Calculated properties

Calculations on CuSc6I10 (P-1) with r2SCAN+rVV10 yield an enthalpy of formation of -1.18 eV/atom.
Calculations on VPd3 (I4/mmm) with r2SCAN meta-GGA yield an enthalpy of formation of -0.28 eV/atom.
With r2SCAN+rVV10, we obtain for RbInGa2Cl8 (P-3) an enthalpy of formation of -1.53 eV/atom.
With r2SCAN meta-GGA, we obtain for Zr3Sb5 (P-4n2) an enthalpy of formation of -0.65 eV/atom.
Calculations on V2Br5Cl (P1) with r2SCAN+U+rVV10 yield an enthalpy of formation of -1.08 eV/atom.
Calculations on Sc2HfNb3N6 (C2/m) with r2SCAN meta-GGA yield an enthalpy of formation of -1.69 eV/atom.
With r2SCAN meta-GGA, we obtain for YAu3Zn2 (P63/mmc) an enthalpy of formation of -0.57 eV/atom.
With r2SCAN+U, we obtain for Sr2UVO6 (P21/c) an enthalpy of formation of -3.25 eV/atom.
Calculations on Y2Ni2Al (C2/c) with r2SCAN meta-GGA yield an enthalpy of formation of -0.52 eV/atom.
Calculations on C10H10BrClN2OS (P-1) with r2SCAN+rVV10 yield an enthalpy of formation of -0.15 eV/atom.
With r2SCAN+U, we obtain for LiFe(SeO4)2 (C2/m) an enthalpy of formation of -1.20 eV/atom.
Calculations on V2B (I4/mcm) with r2SCAN meta-GGA yield an enthalpy of formation of -0.61 eV/atom.
With r2SCAN+U, we obtain for Pu(HSO4)2(SO4) (P-1) an enthalpy of formation of -1.79 eV/atom.
Calculations on TbCuSb2 (P4/nmm) with r2SCAN meta-GGA yield an enthalpy of formation of -0.72 eV/atom.
With r2SCAN meta-GGA, we obtain for paracostibite cobalt sulfoantimonide an enthalpy of formation of -0.32 eV/atom.
With r2SCAN+U, we obtain for Cs2PuB2O7 (C2/c) an enthalpy of formation of -2.62 eV/atom.
With r2SCAN+U, we obtain for FeHfF6 (P-1) an enthalpy of formation of -3.50 eV/atom.
With r2SCAN+U, we obtain for LiTl3V2Cl9 (C2/m) an enthalpy of formation of -1.47 eV/atom.
With r2SCAN+U, we obtain for zinc iron oxide (P3m1) an enthalpy of formation of -1.70 eV/atom. Measurements on ZnFe2O4 (Fd-3m) find a formation enthalpy of -1172 kJ/mol (298 K, Barin's thermochemical tables).
Calculations on Mn14FeCo (P4/mmm) with r2SCAN meta-GGA yield an enthalpy of formation of 0.02 eV/atom.
Calculations on LaMo2O6 (P21) with r2SCAN+U yield an enthalpy of formation of -2.53 eV/atom.
Calculations on Y2Pt4GeSi3 (P-4m2) with r2SCAN meta-GGA yield an enthalpy of formation of -1.10 eV/atom.
Calculations on Ba4TiRe2O12 (R-3m) with r2SCAN+U yield an enthalpy of formation of -2.81 eV/atom.
Calculations on BiTcO4F (C2/m) with r2SCAN meta-GGA yield an enthalpy of formation of -1.62 eV/atom.